How well do first-principles methods describe HfOS (P213)?

Lattice constant a
- calculated, r²SCAN: 5.681 Å
- calculated, GGA-PBE: 5.695 Å
- calculated, GGA-PBEsol: 5.629 Å
- measured: 5.682 Å (single crystal, X-ray diffraction)